Compound; Symmetry; Case; Functional; Remark; Volume [Å³ per atom]; experiment
Ni2PdCuSn4; P-3m1; -; MACE-MPA-0 (machine-learned potential); -; 18.8; -
monoclinic silver carbonate; -; -1.5% uniaxial strain along [100]; LAK; -; 13.1; unstrained Ag2CO3 (P21/m): volume 12.57 Å³/atom (diffraction)
Ag2CdGeTe3Se; Cm, #8; -; r2SCAN; -; 30.7; -
LuScSi; I4/mmm, #139; -1% biaxial strain in the (001) plane; PBEsol; -; 20.7; -
Sn2TiSe5Te; P3m1, #156; -; rev-vdW-DF2; -; 25.7; -
Tl2In2SbTe3; Imm2, #44; -; PET-OMat-S (machine-learned potential); -; 31.8; -
Cs2Hg2Br2I3Cl; Pm; +0.8% uniaxial strain along [001]; SevenNet-0 (machine-learned potential); doubtful: it relaxed to a cell whose proportions differ from the given one's by over 8%; 50.2; -
SnGeSeTe; Pm, #6; +1.5% biaxial strain in the (001) plane; LDA; -; 26.7; -
D022 vanadium trialuminide; I4/mmm, #139; -; PBEsol; -; 14.5; -
Zr2OsCo; R-3m, #166; +1.5% biaxial strain in the (110) plane; PBEsol; not the ground state; 16.7; -
Pd2Si; P63/mmc; -; PET-OMAD-S (machine-learned potential); -; 13.9; Pd2Si (P-62m): volume 13.94 Å³/atom (diffraction)
Sc8HfP6; R-3, #148; at 1.5 GPa; LDA; -; 18.7; -
Ru3CoAgAl4; Fmm2; +3.6% biaxial strain in the (001) plane; PBEsol; -; 14.0; -
InMnVF6; P312, #149; -3.6% uniaxial strain along [11-20]; MACE-MPA-0 (machine-learned potential); -; 18.1; -
C28H26Si2; P-1, #2; -; HSE06+D3; -; 10.6; volume 11.02 Å³/atom (296 K, diffraction)
CsCuAs; C2/m, #12; -1% biaxial strain in the (100) plane; HSE06; -; 31.7; -